Simulation summary

Calculations on GaYO3 (C2/m, #12) with SevenNet-l3i5 (machine-learned potential) yield an arithmetic mean of the Voigt and Reuss shear moduli of 51.36 GPa and a VRH Young's modulus of 135.9 GPa.

With DFT (PBE), we obtain for ZrO2 (Fm-3m, #225) an arithmetic mean of the Voigt and Reuss shear moduli of 116.3 GPa, a VRH Young's modulus of 300.1 GPa, a stiffness matrix element C11 of 529.9 GPa, a stiffness matrix element C12 of 92.82 GPa and a stiffness matrix element C44 of 74.11 GPa. Experiment gives ZrO2 (Fm-3m) a Young's modulus of 200 GPa (cubic, ceramic, 293 K), a C11 of 410 GPa (cubic, single crystal, Y2O3-stabilised, 4-20 wt% Y2O3), a C12 of 110 GPa (cubic, single crystal) and a C44 of 60 GPa (cubic, single crystal, Y2O3-stabilised, 4-20 wt% Y2O3). Experiment gives ZrO2 (monoclinic, P21/c) a shear modulus of 96 GPa (polycrystal, 298 K).

Calculations on ordered In0.2Ga0.8As (I-4, #82) with GFN1-xTB (tight binding) yield an arithmetic mean of the Voigt and Reuss shear moduli of 26.96 GPa, a VRH Young's modulus of 70.33 GPa, a stiffness matrix element C11 of 90.43 GPa, a stiffness matrix element C12 of 41.62 GPa, a stiffness matrix element C13 of 47.22 GPa and a stiffness matrix element C33 of 85.98 GPa.

Calculations on hexagonal-diamond Ge (P63/mmc, #194) (starting from the lonsdaleite prototype) with PET-MAD-S 1.6 (machine-learned potential) yield an arithmetic mean of the Voigt and Reuss shear moduli of 38.00 GPa, a VRH Young's modulus of 94.02 GPa, a stiffness matrix element C11 of 114.6 GPa, a stiffness matrix element C12 of 38.59 GPa, a stiffness matrix element C13 of 22.77 GPa and a stiffness matrix element C33 of 139.2 GPa. Experimentally, Ge (Fd-3m) has a shear modulus of 54.5 GPa (isotropic aggregate from single-crystal elastic data) and a Young's modulus of 132 GPa.

With DFT (PBE), we obtain for In2GaP2As (Imm2) an arithmetic mean of the Voigt and Reuss shear moduli of 33.94 GPa, a VRH Young's modulus of 85.67 GPa, a Hill-averaged Poisson ratio of 0.262, an estimated Vickers hardness (empirical correlation) of 5.125 GPa and a longitudinal wave velocity of the polycrystalline aggregate of 4.731 km s⁻¹.

Calculations on GaSb-I with PBE+D3(BJ) yield an arithmetic mean of the Voigt and Reuss shear moduli of 29.80 GPa, a VRH Young's modulus of 74.28 GPa, a stiffness matrix element C11 of 76.75 GPa, a stiffness matrix element C12 of 34.80 GPa, a stiffness matrix element C44 of 37.71 GPa and a Hill-averaged Poisson ratio of 0.246. When it is measured, the shear modulus is 35.4 GPa (zincblende, isotropic polycrystal average), the Young's modulus is 76 GPa (cubic, 298 K), the C11 is 88.4 GPa (at 298 K, from ultrasonic wave velocities), the C12 is 40.3 GPa (at 298 K, from ultrasonic wave velocities), the C44 is 43.2 GPa (300 K) and the Poisson's ratio is 0.3 (sphalerite).

Calculations on Fe4CoNi5 (P4/mmm) with PET-OMat-S (machine-learned potential) yield an arithmetic mean of the Voigt and Reuss shear moduli of 85.71 GPa, a VRH Young's modulus of 220.8 GPa, a stiffness matrix element C11 of 334.6 GPa, a stiffness matrix element C12 of 32.94 GPa, a stiffness matrix element C13 of 139.2 GPa and a stiffness matrix element C33 of 280.4 GPa.

With PET-OMAD-S (machine-learned potential), we obtain for ordered Cd0.5Zn0.5Se (P3m1, #156) an arithmetic mean of the Voigt and Reuss shear moduli of 19.37 GPa, a VRH Young's modulus of 52.05 GPa, a stiffness matrix element C11 of 79.22 GPa, a stiffness matrix element C12 of 43.24 GPa, a stiffness matrix element C13 of 38.31 GPa and a stiffness matrix element C33 of 102.8 GPa.